First-principles data

Nb2AlCN2 [I4mm] | SevenNet-l3i5 (machine-learned potential) | K_0 273 GPa
MnFe2CoGe2 [P3m1] | MACE-MPA-0 (machine-learned potential) | K_0 151 GPa
WSn2 [P6_422] | DFT (r2SCAN) | K_0 146 GPa
Re2MoO9 [Cmmm] | MACE-MPA-0 (machine-learned potential) | K_0 162 GPa
VSiC2 [P6_3mc] | PET-OMat-S (machine-learned potential) | K_0 194 GPa
Cu [Fm-3m] | r2SCAN+rVV10 | K_0 174 GPa; vs experiment: bulk modulus = 140 GPa (cold-drawn)
Ca2MnFeSi2 [P-4m2] | SevenNet-0 (machine-learned potential) | K_0 31 GPa
In3P2As [Cm] | MACE-MPA-0 (machine-learned potential) | K_0 61 GPa
Mo2Co [Fm-3m] | EAM (force field) (remark: doubtful: the cell is unstable against strain in DFT) | K_0 160 GPa
zinc blende GeC [F-43m] | GFN1-xTB (tight binding) | K_0 159 GPa
CdHg3Te4 [P-43m] | Stillinger-Weber (force field) | K_0 42 GPa
GeSnO2 [P4mm] | rev-vdW-DF2 | K_0 44 GPa
Ni4GeSi3 [R3] | PET-OMat-S (machine-learned potential) | K_0 163 GPa
ZrRuCoSi2 [I-4m2] | PET-OMat-S (machine-learned potential) | K_0 177 GPa
Heusler TiCo2Sn | MACE-MPA-0 (machine-learned potential) | K_0 166 GPa
zinc blende BP [F-43m] | r2SCAN+rVV10 | K_0 171 GPa; vs experiment: bulk modulus = 173 GPa (zinc blende, elastic measurements)
Ru [Fm-3m] | DFT (r2SCAN) | K_0 334 GPa; vs experiment: Ru (hcp, P63/mmc): bulk modulus = 323.4 GPa (powder, 300 K, XRD compression curve to 151 GPa)
MgCdZn4O6 [Cm] | SevenNet-l3i5 (machine-learned potential) | K_0 120 GPa
diamond-cubic Ge [Fd-3m] | Tersoff (force field) | K_0 76 GPa; vs experiment: bulk modulus = 77.2 GPa (diamond, 298 K)
zinc blende SnGe | vdW-DF-cx | K_0 52 GPa
LuYOsMg [F-43m] | PET-MAD-S 1.6 (machine-learned potential) | K_0 84 GPa
InN [F-43m] | GFN1-xTB (tight binding) | K_0 77 GPa; vs experiment: InN (wurtzite, P63mc): bulk modulus = 139 GPa (from measured elastic constants)
Ti2HfCN2 [P-3m1] | PET-OMat-S (machine-learned potential) | K_0 247 GPa
cubic CsSnBr3 [Pm-3m] | DFT (PBEsol) | K_0 23 GPa